DFT results

Formula, Space group, System, Theory, Remark, ω_max(Γ) [1/cm], observed
Hf2SnS2Se4, "P3m1, no. 156", -, r2SCAN+D3(BJ), without LO-TO splitting, 331, -
Pb4SnSe3Te2, "R3m, no. 160", -, r²SCAN, without LO-TO splitting, 145, -
wurtzite GaAs, -, under +2.25% shear between [0001] and [11-20], GGA-PBEsol, without LO-TO splitting, 264, "GaAs (P63mc): highest zone-centre phonon 267 cm⁻¹ (nanostructure, Raman scattering at room temperature)"
TiF, R-3m, "+2% biaxial strain in the (0001) plane, other dimensions held", r2SCAN+D3(BJ), without LO-TO splitting, 523, -
In2Ga3As2Sb3, "R3m, no. 160", "(10-10) biaxial strain, ε = +0.5%", GGA-PBEsol, without LO-TO splitting, 243, -
TaRhNiCu, "I-4m2, no. 119", -, MACE-MPA-0 (machine-learned potential), without LO-TO splitting, 207, -
V2Ir3, "I4/mmm, no. 139", -, HSE, without LO-TO splitting, 322, -
ordered Ga0.25In0.75As, "P-3m1, no. 164", under +4.5% shear between [1-100] and [0001], CHGNet 0.3.0 (machine-learned potential), without LO-TO splitting, 140, -
Mg2LaZn2, "I4/mmm, no. 139", "(110) biaxial strain, ε = -1%", GGA-PBEsol, without LO-TO splitting, 279, -
Sb3Se2, "R-3m, no. 166", -, PET-OMAD-S (machine-learned potential), without LO-TO splitting, 196, -
SrMg5Te6, "C2/m, no. 12", -, MACE-MPA-0 (machine-learned potential), without LO-TO splitting, 236, -
dehydroxylated pyrophyllite (Al2Si4O11), P-1, +1.5% uniaxial strain along [010], HSE06+D3(BJ), without LO-TO splitting, 1143, -
MgGaAl, "I4mm, no. 107", -, HSE12s, without LO-TO splitting, 255, -
Ca2ZnCd3Ga2Al2, C2, +2.25% shear strain between [001] and [010], r²SCAN, without LO-TO splitting, 264, -
Cd2Hg2ZnS5, "I-4m2, no. 119", -, PBEsol0, without LO-TO splitting, 309, -
L10 VPt, -, "(100) biaxial strain, ε = +3%", HSE, without LO-TO splitting, 201, -
Ga4PAs2Sb, "I-4, no. 82", -, LC-ωPBE, without LO-TO splitting, 379, -
CsCaLaCl6, P312, -, GGA-PBEsol, without LO-TO splitting, 247, -
FrYSe2, "R-3m, no. 166", +1.6% [11-20] uniaxial strain, HSE, without LO-TO splitting, 200, -
TaRuAs, "F-43m, no. 216", -, GGA-PBEsol, without LO-TO splitting, 248, -
alpha-quartz SiO2, -, "(0001) biaxial strain, ε = +1%", r²SCAN, without LO-TO splitting, 1165, "unstrained SiO2 (P3221): highest zone-centre phonon 1157 cm⁻¹ (1.5 K, infrared reflectivity fit)"
BiNO2F6, Cmmm, at 3 GPa, rVV10, doubtful: it relaxed to a cell whose proportions differ from the given one's by over 8%; without LO-TO splitting, 2317, -
ZrSn3O8, Pmmm, -, GGA-PBEsol, without LO-TO splitting, 752, -
ordered AlP0.75As0.25, "P-4m2, no. 115", "(001) biaxial strain, ε = -1%", GGA-PBEsol, without LO-TO splitting, 466, -